First-principles data

Calculations on Ga2AsSeCl (Pmn21) with r²SCAN, averaged at 300 K yield a direction-averaged hole mass of 0.33 mₑ.
Calculations on tetragonal Pb2CsBr5 with r²SCAN+rVV10 yield a static dielectric constant of 33.3.
Calculations on YSeI (Pmmn) with DFT (PBE) yield an electron band mass of 1.30 mₑ.
Calculations on RhKO2 (R-3m, no. 166) with DD-r²SCANH with spin-orbit coupling yield an offset of the lowest direct gap above the band gap computed with DD-r²SCANH of 0.29 eV.
Calculations on Cd2SeS (Pmc21) with r2SCAN meta-GGA yield an electron band mass of 0.14 mₑ.
Calculations on PbF2 (P-3m1, no. 164) with r²SCAN+rVV10 yield an average volume per atom of 16.7 Å³ per atom. In experiments on PbF2 (Fm-3m), the volume is 17.38 Å³/atom (diffraction).
Calculations on Re2WMg2O12 (C2/c, no. 15) with r2SCAN meta-GGA yield a mass density of 4.39 g/cm^3, an energy above the convex hull of competing phases of 30 meV/atom and an E_coh of 5.80 eV/atom.
Calculations on InTeI (Pmn21) with r²SCAN+rVV10 yield a magnetic moment of 0.00 μB per atom.
With optB86b-vdW, we obtain for HgFrSb (P63/mmc, no. 194) an average volume per atom of 41.2 Å³ per atom.
With rev-vdW-DF2, we obtain for TlIClF (P21/m, no. 11) a mass density of 5.45 g/cm^3.
With HSE06 hybrid DFT, we obtain for Ba3Ce2O7 (Cmc21) a computed energy gap of 4.12 eV.
With HSE06 hybrid DFT, we obtain for UTl6O12 (R-3, no. 148) a computed energy gap of 1.42 eV.
With r2SCAN meta-GGA, we obtain for KGeAs (R3m, no. 160) an enthalpy of formation of -0.40 eV/atom.
With r2SCAN meta-GGA, we obtain for PrPdSb (P-6m2) a mass density of 8.15 g/cm^3 and a density of states at the Fermi energy of 0.429 per eV per atom.
With HSE06 hybrid DFT, we obtain for GaTeI (P3m1) a computed smallest direct band-gap energy E_g,dir of 1.73 eV.
With r2SCAN meta-GGA, we obtain for SnAl4S4 (Pa-3, no. 205) a clamped-ion dielectric permittivity ε(∞) of 6.31, a lowest zone-centre optical mode frequency of 70 1/cm, a highest zone-centre vibrational frequency including the LO shift of 462 1/cm and a 1/ε_∞ − 1/ε_0 of 0.0484.